{"compound": "Hf2CoCu3Al2", "space_group": "P3m1", "system": "+0.8% uniaxial strain along [11-20]", "method": "r²SCAN+rVV10", "atomic volume [Å3/atom]": 14.7}
{"compound": "orthorhombic intermetallic Co5Pd3", "space_group": "Pmm2", "method": "PET-OMat-S (machine-learned potential)", "remark": "without LO-TO splitting", "top zone-centre optical mode [cm⁻¹]": 253}
{"compound": "orthorhombic barium titanium oxide BaTi2O5", "space_group": "Pnma", "system": "-0.75% biaxial strain in the (100) plane", "method": "DFT (PBEsol)", "atomic volume [Å3/atom]": 13.5, "measured": "unstrained BaTi2O5 (C2): volume 12.70 Å³/atom (293 K, diffraction)"}
{"compound": "trigonal titanium tin platinum sulfide Ti2SnPtS8", "space_group": "P3m1", "system": "-2.4% biaxial strain in the (0001) plane", "method": "evGW0@r²SCAN", "calculated band gap E_g [eV]": 1.12}
{"compound": "Ba2SnIn", "space_group": "Cm", "method": "r2SCAN meta-GGA", "calculated band gap E_g [eV]": 0.00}
{"compound": "Sr3MoO6", "space_group": "P21/c", "system": "+2% biaxial strain in the (100) plane, other dimensions held", "method": "DFT (PBEsol)", "average electron effective mass [mₑ]": 0.98}
{"compound": "BaSrZr2O6", "space_group": "Pmm2", "method": "rigid-ion Morse (force field)", "remark": "doubtful", "wavenumber of the lowest-lying optical phonon at the Brillouin zone centre (negative if imaginary) [cm⁻¹]": 75.82}
{"compound": "tetragonal Na2H4ScO4Cl", "space_group": "P4/nmm", "method": "evGW0@r²SCAN", "calculated band gap E_g [eV]": 7.60}
{"compound": "monoclinic NaGaCl3Br", "space_group": "Cc", "method": "DFT (PBEsol)", "hole effective mass (harmonic mean over directions) [mₑ]": 1.763, "relative energy vs. P1 ordering [meV atom⁻¹]": -2.061}
{"compound": "orthorhombic CS2", "space_group": "Pbcn", "system": "at 2 GPa", "method": "HISS", "average electron effective mass [mₑ]": 0.97}
{"compound": "monoclinic intermetallic FeCo6Pt7", "space_group": "C2/m", "method": "DFT (PBEsol)", "magnetic moment per atom [Bohr magnetons per atom]": 1.17}
{"compound": "tetragonal intermetallic Mg3Lu4Al", "space_group": "P4/mmm", "method": "SevenNet-0 (machine-learned potential)", "heat of formation [eV atom⁻¹]": -0.13}
{"compound": "triclinic C6H8Br4Hg2N2", "space_group": "P-1", "method": "r²SCAN+D4", "average electron effective mass [mₑ]": 1.47}
{"compound": "tetragonal lead cadmium selenide PbCdSe2", "space_group": "P4/mmm", "system": "on the lattice of PbHgSe2", "method": "r2SCAN meta-GGA", "density of states within about 0.2 eV of the Fermi energy [states/eV per atom]": 0.330}
{"compound": "rhombohedral strontium palladium bromide SrPdBr6", "space_group": "R-3", "system": "+2% uniaxial strain along [1-100], other dimensions held", "method": "HSE06 hybrid DFT", "calculated direct gap E_g,dir [eV]": 1.914}
{"compound": "cubic intermetallic PuGa3", "space_group": "Pm-3m", "method": "HSE03", "remark": "doubtful: the result may have an error that comes from the set-up or the analysis", "maximum local spin moment [Bohr magnetons]": 5.147}
{"compound": "rhombohedral lead tin oxide PbSnO3", "space_group": "R-3", "method": "evGW0@r²SCAN", "calculated band gap E_g [eV]": 4.48, "measured": "PbSnO3 (Fd-3m): band gap 2.8 eV (powder, UV-vis diffuse reflectance)"}
{"compound": "rhombohedral lead tin magnesium telluride Pb3SnMgTe5", "space_group": "R3m", "method": "MACE-MPA-0 (machine-learned potential)", "wavenumber of the lowest-lying optical phonon at the Brillouin zone centre (negative if imaginary) [cm⁻¹]": 30.24}
{"compound": "hexagonal HgSnSeTe", "space_group": "P6_3mc", "method": "vdW-DF", "hole effective mass (harmonic mean over directions) [mₑ]": 0.326}
{"compound": "NiAs-type NbS", "space_group": "P63/mmc", "method": "vdW-DF3-opt1", "density of states within about 0.2 eV of the Fermi energy [states/eV per atom]": 0.684, "Fermi-surface average of v_F [10⁵ m/s]": 5.297}
{"compound": "tetragonal uranium nickel phosphide UNiP2", "space_group": "P4/nmm", "system": "+1.5% biaxial strain in the (001) plane", "method": "DFT (PBEsol)", "magnetic moment per atom [Bohr magnetons per atom]": 0.25}
{"compound": "cubic intermetallic PdAgZnGa", "space_group": "F-43m", "method": "HSE06 hybrid DFT", "density of states within about 0.2 eV of the Fermi energy [states/eV per atom]": 0.244, "Fermi-surface average of v_F [10⁵ m/s]": 13.70, "Hill shear modulus [GPa]": 29.97, "isotropic Young's modulus in the Voigt–Reuss–Hill (VRH) scheme [GPa]": 83.00, "c11 [GPa]": 133.3, "c12 [GPa]": 112.9}
{"compound": "tetragonal CaPdBN", "space_group": "P4/nmm", "system": "+3% biaxial strain in the (110) plane", "method": "rMS-RPBEl", "calculated band gap E_g [eV]": 0.00}
{"compound": "rutile-type RuO2", "system": "+0.5% biaxial strain in the (110) plane", "method": "AM05", "atomic volume [Å3/atom]": 10.3, "measured": "unstrained RuO2 (P42/mnm): volume 10.46 Å³/atom (diffraction)"}